Calculated properties

TaO2 (I41/a); rev-vdW-DF2; volume 11.8 A^3/atom [expt.: volume = 11.31 Å³/atom (diffraction)]
tetragonal hafnium dihydride; rev-vdW-DF2; volume 8.7 A^3/atom [expt.: volume = 8.79 Å³/atom (diffraction)]